According to DFT (r2SCAN), a (100)-oriented surface of CdPt2Sr2 (Immm, #71) (9.1 Å thick film) has a work function of 2.98 eV.
At the r2SCANh level, CrLiS2 (C2/m, #12) shows a calculated widest gap near the Fermi level of 2.137 eV, a calculated gap between filled and empty levels of 2.137 eV and a largest spin moment on one atom of 2.934 μB. In the lab, CrLiS2 (P-3m1) shows an ordered moment of 2.26 μB (powder, for Cr, neutron diffraction).
At the DFT (PBEsol) level, a sheet of WS2 shows an ionization energy of 5.73 eV.
According to DFT (r2SCAN), a neutral W vacancy (site 1 of 2) in TaW3Si8 (Fmmm) (24-atom cell) has a density of states within about 0.4 eV of the Fermi level of 0.281 states/eV per atom.
At the DFT-LDA level, a (111)-oriented surface of Ni (4.0 Å thick film) shows a density of states within about 0.2 eV of the Fermi level of 1.852 states/eV per atom, a spin polarisation near the Fermi level of -81.49 % and a largest spin moment on one atom of 0.745 μB.
According to DFT (PBEsol), a (11-20)-oriented surface of ordered InP0.5Sb0.5 (R3m, #160) (8.8 Å thick film) has a surface energy of 0.44 J/m2.
According to DFT (PBEsol), Al2InGa3AsN5 (P3) has a hole mass (harmonic mean over directions) of 0.693 m_e, a shear modulus (Hill average) of 80.90 GPa, a Young's modulus (Hill average) of 206.3 GPa, a highest zone-centre vibration of the computed cell of 636.2 cm⁻¹, an energy of mixing from Al2InGa3As6 and Al2InGa3N6 in the P31m structure of 107.2 meV/atom and a Poisson's ratio (Hill average) of 0.275.
According to DFT-LDA, TaNbMoWAs8 (Cm) has a volume of 17.1 Å³/atom.
According to DFT (PBE), a (100)-oriented surface of orthorhombic NiGe (5.4 Å thick film) has a calculated band gap of 0.00 eV.
At the WC level, a (11-20) slab of AlScY2O6 (ca. 8 Å thick, outermost oxygen exchanged for sulfur) shows an ionization energy of 7.19 eV.
At the PET-MAD-S 1.6 (machine-learned potential) level, a (11-20)-oriented surface of wurtzite ZnSe (8.0 Å thick film) shows a surface energy of 0.39 J/m2. As measured, ZnSe (F-43m) has a surface energy of 0.6 J/m² ((110) face, fracture energy, fracture experiments).
According to DFT (PBEsol), a (100)-oriented surface of SnNiTi2 (Ama2, #40) (9.1 Å thick film) has a calculated band gap of 0.00 eV.
According to DFT (PBE), a (11-20)-oriented surface of In3PAs2 (P3m1, #156) (8.6 Å thick film) has an ionization energy of 5.01 eV.
At the DFT (PBE) level, In substituting for Ge in Pt4GeSi (Cmmm) (1 in 4) shows a substitution energy of 0.83 eV.
According to HSE06@PBE, a (100) slab of NaHS (ca. 11 Å thick, in the ordered crystal's own setting) has a calculated band gap of 4.10 eV.
According to DFT-LDA, Te_Se (site 2 of 2) in WSSe (P-6m2, #187) (1 out of 16) has a calculated widest gap near the Fermi level of 0.599 eV and a calculated gap between filled and empty levels of 0.599 eV. In experiments on WSSe (P3m1), the optical gap is 1.9 eV (film, 1 layer, 0 K, photoluminescence).
At the AM05 level, neutral In_i in ordered Ga0.5In0.5N (P3m1, #156) (vs. pure elements, 36 atoms/cell) (remark: doubtful: it includes the strain energy of another functional's geometry) shows a formation energy of 6.91 eV.
According to DFT (PBEsol), I_Se in a sheet of ordered AlSe0.5S0.5 (1 out of 9) (remark: doubtful) has a work function of 4.21 eV.
According to PET-OMAD-S (machine-learned potential), Sb_Nb (site 4 of 4) in ordered NbSe1.75Te0.25 (P3m1, #156) (1 out of 12) (remark: doubtful: it includes the strain energy of another functional's geometry) has a substitution energy of 3.41 eV.
According to DFT (r2SCAN), ordered Hf0.5Ti2.5CrN4 (I4/mmm, #139) (remark: not the ground state) has a density of states within about 0.4 eV of the Fermi level of 0.391 states/eV per atom, a spin polarisation near the Fermi level of 3.30 %, a largest spin moment on one atom of 2.729 μB and an energy of mixing from Ti3CrN4 and Hf3CrN4 in the P4/mmm structure of 14.99 meV/atom.
According to DFT (PBEsol), a (100)-oriented surface of Hf4N3 (I4/mmm, #139) (11.3 Å thick film) has a work function of 2.51 eV.
At the DFT (PBE) level, Cr_Mo (next to 3 Se and 3 Te) in MoSeTe (P-6m2, #187) (Cr doping level: 8.33%) (remark: doubtful) shows a calculated widest gap near the Fermi level of 0.258 eV and a calculated gap between filled and empty levels of 0.258 eV.
At the Stillinger-Weber (force field) level, HgCd2SeTe2 (P3m1, #156) shows a volume of 31.7 Å³/atom.
According to DFT (r2SCAN), a (110)-oriented surface of ordered Mg0.5Zn0.5Se (P4/mmm, #123) (10.9 Å thick film) (remark: doubtful: it includes the strain energy of another functional's geometry) has a surface energy of 0.32 J/m2.